Calculated properties

Measurements on unstrained InSb (F-43m) find a volume of 33.85 Å³/atom (diffraction).
Task: estimate the DFT-PBEsol result for zinc-blende InSb in F-43m (+1% biaxial strain in the (111) plane).
Answer: volume 35.0 Å³ per atom

Q: What does MACE-MPA-0 (machine-learned potential) give for MnLaPS in P4/nmm (at a pressure of 12 GPa) (remark: doubtful: it relaxed to a cell whose proportions differ from the given one's by over 8%)?
A: The volume is 16.8 Å³ per atom.

Task: estimate the MACE-MPA-0 (machine-learned potential) result for tantalum arsenide in P6_3/mmc.
Answer: volume 17.2 Å³ per atom

Q: What does PET-OMAD-S (machine-learned potential) give for Ga3Al3As2Sb4 in Cm?
A: The volume is 26.8 Å³ per atom.

Q: What does PET-OMat-S (machine-learned potential) give for Ni3CoSi8 in C2/m ([010] axis strained uniaxially by -1%)?
A: The volume is 13.1 Å³ per atom.

Task: estimate the DFT (LDA) result for ordered Cd0.2Zn0.8S in I-4m2.
Answer: volume 19.6 Å³ per atom

Experimentally, SiO2 (Cc) has a volume of 14.74 Å³/atom (diffraction).
Task: estimate the MACE-MPA-0 (machine-learned potential) result for silica in Cc.
Answer: volume 15.8 Å³ per atom

Q: What does MACE-MPA-0 (machine-learned potential) give for ordered Zr0.25Hf0.75O2 in Pmmm?
A: The volume is 12.9 Å³ per atom.

Q: What does DFT-PBEsol give for InGaAl2AsSb3 in Pm (+2% uniaxial strain along [010])?
A: The volume is 28.9 Å³ per atom.

Q: What does MACE-MPA-0 (machine-learned potential) give for GaAlIn2O6 in R3?
A: The volume is 11.2 Å³ per atom.

Q: What does DFT-PBE give for IrMoSiGe in Pmm2 (at a pressure of 9 GPa)?
A: The volume is 13.8 Å³ per atom.

Q: What does PET-OMat-S+D3(BJ) (machine-learned potential) give for Ga2In2SSe3 in P3m1 (ε_biax = -1.5% in the (0001) plane)?
A: The volume is 25.5 Å³ per atom.

Q: What does Stillinger-Weber (force field) give for ordered ZnS0.5Se0.5 in P3m1 (at a pressure of 1 GPa)?
A: The volume is 21.2 Å³ per atom.

When unstrained Mg2As2O7 (C2/m) is measured, the volume is 11.77 Å³/atom (diffraction).
Q: What does DFT-PBEsol give for thortveitite-type magnesium pyroarsenate in C2/m (ε_biax = +1% in the (001) plane)?
A: The volume is 12.2 Å³ per atom.

Q: What does DFT-PBE give for ordered Ta0.5Nb0.5N in P-6 ([0001] axis strained uniaxially by -4.5%)?
A: The volume is 11.2 Å³ per atom.

Q: What does MACE-MPA-0 (machine-learned potential) give for Cd2Zn2S3Se in P3m1?
A: The volume is 24.0 Å³ per atom.

Q: What does DFT (LDA) give for Ba2ScGaO4F2 in I4/mmm (+0.5% biaxial strain in the (110) plane)?
A: The volume is 13.1 Å³ per atom.

Q: What does DFT-PBE give for Co3NiRu in I4mm?
A: The volume is 11.7 Å³ per atom.

Q: What does rev-vdW-DF2 give for HfWSe2Te2 in P-6m2 (remark: doubtful)?
A: The volume is 24.0 Å³ per atom.

Measurements on HgGa2S4 (I-4) find a volume of 22.21 Å³/atom (diffraction).
Task: estimate the DFT-PBEsol result for mercury thiogallate in Aem2.
Answer: volume 22.1 Å³ per atom

Task: estimate the PET-OMat-S (machine-learned potential) result for ordered Sn0.5Ge0.5 in C2/m.
Answer: volume 23.8 Å³ per atom

Q: What does PET-OMAD-S (machine-learned potential) give for AlTaHfC in P-3m1 (P-3m1 ordering, 17% unlike pairs)?
A: The volume is 15.1 Å³ per atom.

Q: What does DFT-PBE give for PdPtSi2 in P4/mmm?
A: The volume is 14.5 Å³ per atom.

Task: estimate the MACE-MPA-0 (machine-learned potential) result for InCrO3 in R3c (+2% biaxial strain in the (10-10) plane).
Answer: volume 11.8 Å³ per atom

Q: What does MACE-MPA-0 (machine-learned potential) give for HfTaTiSi6 in P2?
A: The volume is 14.9 Å³ per atom.

When unstrained La3Tl (Pm-3m) is measured, the volume is 32.39 Å³/atom (diffraction).
Q: What does DFT-PBEsol give for La3Tl in Pm-3m (+2.4% biaxial strain in the (001) plane)?
A: The volume is 31.3 Å³ per atom.

Q: What does MACE-MPA-0 (machine-learned potential) give for In3GaO6 in R3?
A: The volume is 12.3 Å³ per atom.

Task: estimate the DFT-PBE result for ordered Ga0.2Al0.8Sb in Cm (ε_biax = +1.2% in the (100) plane).
Answer: volume 30.7 Å³ per atom

Q: What does DFT-PBE give for Hg6S2Se3Te in P3m1?
A: The volume is 30.8 Å³ per atom.

Task: estimate the DFT-PBEsol result for ordered Sc0.8Al0.2N in I4/mmm.
Answer: volume 10.7 Å³ per atom

Q: What does PET-MAD-S 1.6 (machine-learned potential) give for Hf5SiN8 in I-4 (at 8 GPa)?
A: The volume is 12.1 Å³ per atom.

Q: What does DFT-PBE give for Al4Ni3 in C2/m ([001] axis strained uniaxially by +0.5%)?
A: The volume is 14.5 Å³ per atom.